Calculated properties

IrCoLuGe2 (I-4m2) | DFT-PBEsol | softest optical mode frequency at q = 0 (negative if unstable) 92.59 cm-1
Cu2GaAlSeS3 (P1) | HISS | electron band mass 0.23 m₀
NiNa2O2 (P-3m1) | DFT-PBEsol | softest optical mode frequency at q = 0 (negative if unstable) 118.7 cm-1
NbHf (P21/m) | DFT-PBEsol | Poisson's ratio (Voigt–Reuss–Hill average) 0.369 | polycrystalline P-wave velocity 4.029 km/s | shear sound speed (polycrystalline) 1.835 km/s | Debye temperature from elastic constants 229.2 K
chalcopyrite AlAgS2 (I-42d) | MGGAC | computed band-gap energy 3.0 eV [observed: band gap 3.19 eV (the energy of the direct band-edge exciton, at 300 K, by thermoreflectance spectroscopy, on a single crystal)]
HfTa2Al4 (I4/mmm) | DFT-PBEsol | resistivity ρ at 300 K 42 μΩ-cm
yuanjiangite (SnAu), uniaxial [0001] strain of +1%, laterally clamped | HSE12 (remark: without LO-TO splitting) | highest phonon wavenumber at q = 0 (without LO–TO splitting) 147 cm-1
ScMgAu2 (P4/mmm) | DFT-HSE06 | elastic stiffness constant C33 121.5 GPa | elastic stiffness constant C44 45.17 GPa | Poisson's ratio (Voigt–Reuss–Hill average) 0.316 | polycrystalline P-wave velocity 3.682 km/s | shear sound speed (polycrystalline) 1.909 km/s | Debye temperature from elastic constants 239.2 K
Cu3NbSe3Te (R3m) | DD-RSH-CAM | computed band-gap energy 2.2 eV
SnSe2 (I-42d), uniaxially strained by -3% along [110] | vdW-DF2 (remark: doubtful: it relaxed to a cell whose proportions differ from the given one's by over 8%) | computed band-gap energy 0.5 eV [observed: unstrained SnSe2 (phase not stated): band gap 1.0 eV (single crystal, indirect)]
AgScSe2 (C2/m) | PET-OMAD-S (machine-learned potential) | average volume per atom 21 Å³/atom
NiIrMnV (Pmmm), uniaxially strained by -2% along [100] | DFT-r2SCAN (remark: doubtful; without LO-TO splitting) | highest phonon wavenumber at q = 0 (without LO–TO splitting) 282 cm-1
β-GaS | SevenNet-0+D3(BJ) (machine-learned potential) | average volume per atom 21 Å³/atom [observed: volume 21.57 Å³/atom (diffraction)]
Cd3Sb2 (P-3m1) | SCAN | average volume per atom 27 Å³/atom
NiBa2N2 (Fmmm) | DFT-r2SCAN | average volume per atom 21 Å³/atom
PdPtTi6 (Pm-3) | EAM (force field) | polycrystalline P-wave velocity 4.810 km/s | shear sound speed (polycrystalline) 1.933 km/s | Debye temperature from elastic constants 251.8 K